Computed values

Compound, Symmetry, System, Theory, Remark, Result, experiment
ordered In2.5Ga0.5S4, I-4, under 8 GPa pressure, PET-OMAD-S (machine-learned potential), doubtful: it relaxed to a cell whose proportions differ from the given one's by over 8%; without LO-TO splitting, highest optical phonon frequency at Γ 307 cm^-1, -
Pb2MgSSe2, Imm2, uniaxial strain ε = +1.5% along [100], optB88-vdW, -, calculated smallest valence-to-conduction band gap at the same k-point 1.372 eV, -
SbAlPAs, R3m, -, HSE06, -, density of states N(E) averaged over approximately EF ± 0.2 eV 0.342 states/eV per atom, -
LaPtNiAl, R3m, -, PET-OMat-S (machine-learned potential), -, lowest ω_opt(Γ) (< 0 if imaginary) 82.58 cm^-1, -
Ga2PSb, R3m, -1.2% biaxial strain in the (0001) plane, PBEsol, -, lowest ω_opt(Γ) (< 0 if imaginary) 37.01 cm^-1, -
ZrTiAg, I4mm, +2% uniaxial strain along [100], PET-OMat-S (machine-learned potential), without LO-TO splitting, highest optical phonon frequency at Γ 247 cm^-1, -
Ag2TeI4, I4/m, -, v2-sregTM, doubtful, hole eff. mass (directional harmonic avg.) 2.514 m_e, -
ordered Mg0.25Cd0.25Hg0.5Te, P-42m, -, PBEsol, -, volume 34.1 A^3/atom, -
Ba2BeN2, I4/mmm, -1.5% uniaxial strain along [100], HSE06, -, calculated smallest valence-to-conduction band gap at the same k-point 1.615 eV, -
SrRuIrAs2, I-4m2, -, HSE06, -, calculated VBM–CBM gap 0.00 eV, -
ordered In0.5Sc0.5N, I-42d, -, r2SCAN, -, hole eff. mass (directional harmonic avg.) 1.691 m_e, -
Mg2LaAg, F-43m, -, r2SCAN, -, unit cell dimension a 7.323 Å; density ρ 4.996 g cm⁻³; mean NN distance 3.171 Å, -
Y4AsBiSb2, Cmmm, -, LDA, -, volume 26.9 A^3/atom, -
Nb4C3, R3m, -, HSE06, -, density of states N(E) averaged over approximately EF ± 0.2 eV 0.224 states/eV per atom, -
Sr4CdCuP2As2, Pm, -, r2SCAN, without LO-TO splitting, highest optical phonon frequency at Γ 338 cm^-1, -
AgBS2, C2/m, -, r2SCAN, -, density of states N(E) averaged over approximately EF ± 0.2 eV 0.328 states/eV per atom, -
Ba4O3, P-43m, (111) plane strained biaxially by +1.2%, mBEEF, -, volume 32.0 A^3/atom, -
M'-YTaO4, P2/c, -, PET-MAD-S 1.6 (machine-learned potential), -, volume 12.3 A^3/atom, volume 12.21 Å³/atom (diffraction)
Mn2CrSn, F-43m, -, HSE06, -, density of states N(E) averaged over approximately EF ± 0.2 eV 0.465 states/eV per atom; DOS spin polarization near EF -49.77 %; C11 49.71 GPa; C12 57.89 GPa; C44 58.00 GPa; largest on-site spin moment 4.546 Bohr magnetons, -
Na2Hf2O5, C2/m, "+1.5% uniaxial strain along [100], other dimensions held", rev-vdW-DF2, -, uniaxial stress (tension positive) 2.320 GPa, -
Pt5Cu, Cmmm, -, MACE-MPA-0 (machine-learned potential), -, volume 15.0 A^3/atom, -
ordered Cd0.5Zn0.5Sn0.5Ge0.5O2, Pm, -, GW (G₀W₀@r2SCAN), -, calculated smallest valence-to-conduction band gap at the same k-point 1.841 eV, -
HfTaCSb, P-6m2, -, PET-OMat-S (machine-learned potential), -, K0 157 GPa, -
ordered Zr0.5Ti0.5Te2, P2/m, -, HSE06+D3(BJ), -, calculated VBM–CBM gap 0.00 eV, -
ScC3O6H3, R3m, -, HSE06, -, calculated smallest valence-to-conduction band gap at the same k-point 5.380 eV, -
SnPt2Se6, C2/m, -, LDA, -, volume 22.0 A^3/atom, -
ScAlO3, P21/m, -, r2SCANh, -, calculated smallest valence-to-conduction band gap at the same k-point 6.660 eV, -
Ba2PtAu, Amm2, under 3 GPa pressure, r2SCAN, without LO-TO splitting, highest optical phonon frequency at Γ 117 cm^-1, -
CuAg, P-6m2, -, PBEsol, without LO-TO splitting, highest optical phonon frequency at Γ 218 cm^-1, -
Ca2AlCoO5, P1, -, HSE06, not the ground state, calculated VBM–CBM gap 2.53 eV, -
SnCd2Zn2Te5, R3m, -, PBEsol, -, volume 33.2 A^3/atom, -
LiSrAs, P4/nmm, -, r2SCAN, -, electron effective mass 0.24 m_e, -